First-principles data

| Compound | Space group | Case | Method | V/N [Å³ per atom] | experiment |
|---|---|---|---|---|---|
| TlGeSbBr6 | P312, trigonal | - | HSE06 | 37.3 | - |
| Hg3Zn2S5 | R3m | +1% biaxial strain in the (11-20) plane | MACE-MPA-0+D3(BJ) (machine-learned potential) | 23.5 | - |
| Ag2PbSiO4 | I-4, tetragonal | at 8 GPa | HSE06 | 13.5 | - |
| BaAu2 | P6/mmm | - | LAK | 30.7 | volume 27.44 Å³/atom (diffraction) |